Simulation summary

PET-OMAD-S (machine-learned potential) gives BaPt2Cu2Au [Cccm, No. 66] a volume per atom of 18.4 Å3/atom.

r²SCAN gives fergusonite lutetium niobate a volume per atom of 11.9 Å3/atom.

SevenNet-0 (machine-learned potential) predicts that Cr3Ge [Pm-3n, No. 223] has a volume per atom of 12.0 Å3/atom.

r²SCAN gives BaFeCoP2 [I-4m2, No. 119] a volume per atom of 17.6 Å3/atom.

HSE06 predicts that Rb2Al2BiAsH2 [Pm, No. 6] (periodic 1/1 multilayer) has a volume per atom of 26.2 Å3/atom.

EAM (force field) gives NiAl2 [Fm-3m, No. 225] a volume per atom of 17.0 Å3/atom.

SevenNet-l3i5 (machine-learned potential) gives NbMoNi6 [P-6m2, No. 187] (periodic 1/1 multilayer) a volume per atom of 12.1 Å3/atom.

Experimentally, Sc3InN (Pm-3m) has a volume of 17.60 Å³/atom (diffraction). MACE-MPA-0 (machine-learned potential) predicts that antiperovskite Sc3InN [Pm-3m, No. 221] has a volume per atom of 17.9 Å3/atom.